KFeF₃ [#221] / r2SCAN (remark: not the ground state) / V/N: 14 Å3/atom [expt.: volume 13.98 Å³/atom (diffraction)]
Li₂HfWO₆ [#5], uniaxial [001] strain of -1.6% / PBE / unit-cell edge length a: 5.117 Å / b: 9.789 Å / length of lattice vector c: 5.048 Å / density: 6.332 g/cm^3 / mean NN distance: 1.975 Å / min. O–1NN distance: 1.921 Å